Simulation summary

formula; symmetry; case; measured; functional; result
orthorhombic cesium magnesium vanadium fluoride CsMgVF6; Imma, orthorhombic; -; -; DFT (r2SCAN); largest spin moment on one atom 1.870 μB
monoclinic mercury chromium oxide Hg2CrO3; C2/c, monoclinic; -; -; PBE+U; largest spin moment on one atom 2.900 μB
tetragonal cobalt difluoride; P42/mnm, tetragonal; -1.2% biaxial strain in the (001) plane; unstrained CoF2 (rutile, P42/mnm): ordered moment 2.57 μB (powder, for Co, neutron diffraction); DFT (PBE); "largest spin moment on one atom 2.588 μB; energy relative to the unstrained cell 1.942 meV/atom; mean in-plane stress, positive in tension -1.688 GPa"
CaMn2SbBi; P3m1; +0.8% uniaxial strain along [11-20]; -; DFT (LDA); largest spin moment on one atom 3.280 μB
tetragonal cesium potassium manganese fluoride CsK2Mn2F7; I4/mmm, tetragonal; -; -; PBE+U; largest spin moment on one atom 4.660 μB
VSSe; -; sheet; -; MS2; largest spin moment on one atom 1.017 μB
tetragonal europium cobalt silicide EuCo2Si2; I4/mmm, tetragonal; -2% biaxial strain in the (001) plane; -; DFT (PBE); "largest spin moment on one atom 6.406 μB; energy relative to the unstrained cell 9.316 meV/atom; mean in-plane stress, positive in tension -4.874 GPa"
monoclinic Ba5Ni4NO13; Pm, monoclinic; -; -; DFT (r2SCAN); largest spin moment on one atom 1.270 μB